When MnFe2Ni9 [#123] (+2.25% biaxial strain in the (001) plane) is calculated with MACE-MPA-0 (machine-learned potential), the volume per atom is 11 Å³/atom.
When Ta2CrN3 [#71] is calculated with SevenNet-l3i5 (machine-learned potential), the heat of formation is -0.7 eV atom⁻¹.
When HgZn2SeTe2 [#156] is calculated with Stillinger-Weber (force field), the volume per atom is 28 Å³/atom.
We ran r2SCAN on Ga2AlN3 [#44] (+1% uniaxial strain along [010]) (remark: without LO-TO splitting) and found that its ω_max(Γ) is 705 cm^-1.
When Mg2SbBr [#160] is calculated with SevenNet-0+D3(BJ) (machine-learned potential) (remark: doubtful: it relaxed to a cell whose proportions differ from the given one's by over 8%), the shear modulus (VRH average) is 6.62 GPa, the VRH-averaged elastic modulus E is 18.44 GPa, the elastic stiffness coefficient c11 is 38.35 GPa, the elastic stiffness coefficient c12 is 23.57 GPa, the elastic stiffness coefficient c13 is 21.92 GPa and the elastic stiffness coefficient c33 is 47.12 GPa.
When CaZrNi4Ge4 [C2/m] is calculated with PBEsol, the density of states within about 0.2 eV of the Fermi energy is 0.705 states/eV per atom.
When Al3As2Sb [#44] (+2.25% shear strain between [100] and [001]) is calculated with PBE, the average distance from each atom to its closest neighbor is 2.513 angstrom, the shortest As nearest-neighbour distance is 2.487 angstrom and the longest As–neighbour distance in the first coordination sphere is 2.524 angstrom.
We ran Stillinger-Weber (force field) on Cd2ZnSeTe2 [P3m1] (+0.75% biaxial strain in the (0001) plane) and found that its volume per atom is 30 Å³/atom.
When Ge7Si5 [#156] is calculated with PBE (remark: doubtful), the conduction-band effective mass is 0.31 m0.
We ran r2SCAN+D3(BJ) on matlockite-type BaFCl [#129] and found that its total (electronic + ionic) dielectric constant is 8.
We ran PBEsol on ZrTaSi4 [#22] (+3% uniaxial strain along [001], other dimensions held) and found that its density of states within about 0.2 eV of the Fermi energy is 0.252 states/eV per atom, its E_strained − E_unstrained is 16.09 meV/atom and its uniaxial tensile stress (negative in compression) is 10.99 GPa.
When WMoN2 [#164] is calculated with PBEsol, the volume per atom is 10 Å³/atom.
We ran PBE on rhombohedral BiAlO3 [#161] (+5.4% shear strain between [0001] and [1-100]) (remark: doubtful) and found that its m_h* (harmonic average over directions) is 1.566 m0.
When AlBN2 [#6] (-1.2% biaxial strain in the (001) plane) is calculated with rev-vdW-DF2, the cell length a is 3.098 angstrom, the lattice parameter b is 2.761 angstrom, the unit-cell parameter c is 4.459 angstrom, the theoretical density is 2.919 g/cm³, the average distance from each atom to its closest neighbor is 1.531 angstrom and the shortest B nearest-neighbour distance is 1.375 angstrom.
When L12 Pt3Ga (on the lattice of Pt3Al) is calculated with PBE, the bulk modulus K is 235 GPa.
When rhombohedral BaTiO3 (-1.6% biaxial strain in the (10-10) plane) is calculated with PBE (remark: without LO-TO splitting), the ω_max(Γ) is 544 cm^-1. When unstrained BaTiO3 (R3m) is measured, the highest zone-centre phonon is 522 cm⁻¹ (single crystal, Raman scattering).
When YSc2InN4 [#119] (+2.4% biaxial strain in the (110) plane) is calculated with HSEsol, the theoretical bandgap energy is 1.5 eV.
When In2GaSb3 [#44] (+2.4% uniaxial strain along [100]) is calculated with PBEsol, the uniaxial tensile stress (negative in compression) is 1.335 GPa.
When Ba2ZrTiO6 [#123] is calculated with r2SCAN, the volume per atom is 14 Å³/atom.
When NaPb3 [#123] (-2.25% biaxial strain in the (110) plane) is calculated with WC, the theoretical bandgap energy is 0.0 eV. When unstrained NaPb3 (cubic, Pm-3m) is measured, the band gap is 0 eV (a metal, no gap).
We ran PBEsol on AgCuAl [#156] and found that its bulk modulus K is 120 GPa.
When 4H-SiC (+1.6% uniaxial strain along [1-100]) is calculated with MACE-MPA-0 (machine-learned potential), the volume per atom is 11 Å³/atom. In experiments on unstrained SiC (R3m), the volume is 10.33 Å³/atom (diffraction).
We ran PBE+D3 on Al4PSb3 [Pmm2] (+1% biaxial strain in the (001) plane) and found that its conduction-band effective mass is 0.19 m0.
We ran PET-MAD-S 1.6+D3(BJ) (machine-learned potential) on Al3GaB2N6 [P1] and found that its bulk modulus K is 251 GPa.